Computed values

- HfTiAs2Br2 (Pm, monoclinic), 2D form, 2-layer slab: rVV10 (remark: doubtful) EA 3.89 eV
- BiInSb2Te6 (Cm): DFT-LDA (remark: doubtful) density of states within about 0.2 eV of the Fermi energy 0.078 states/eV per atom
- In2Ga3As5 (Cm, monoclinic), Pb on the In site (site 2 of 2), substituted fraction x = 1/6: DFT (PBEsol) (remark: doubtful) substitutional energy 1.22 eV
- Sn2SiHfO8 (Pmmm, orthorhombic): DFT (PBE) (remark: doubtful: it includes the strain energy of another functional's geometry) ΔHf -2.20 eV atom⁻¹
- ThNi, (100)-oriented film, thickness ≈ 14 Å, La substituted for the outermost Th: DFT (PBEsol) density of states within about 0.2 eV of the Fermi energy 1.046 states/eV per atom
- MgZnO2(11-20) surface (P3m1, trigonal), 6.6 Å thick film: HSE06@PBE ionization potential 7.21 eV
- W2MoS5Se (Cm, monoclinic): PBE+D3(BJ) mean atomic volume 17.7 Å3/atom
- CdZnS2 (P3m1), (11-20) surface, 7.9 Å film: WC EA 3.96 eV
- ScAlO3 (C2/m, monoclinic): SevenNet-l3i5 (machine-learned potential) mean atomic volume 10.7 Å3/atom; vs observed: ScAlO3 (Pnma): volume 9.30 Å³/atom (293 K, diffraction)
- rutile SnO2 (P42/mnm), (110) surface, 6.7 Å film: PET-OMAD-S+D3(BJ) (machine-learned potential) surface formation energy 1.37 J m-2
- zinc-blende CuCl (F-43m), (110) surface, 9.4 Å film: PET-OMAD-S (machine-learned potential) surface formation energy 0.01 J m-2
- InGaAl2P4 (Pm): DFT (PBEsol) mean atomic volume 21.5 Å3/atom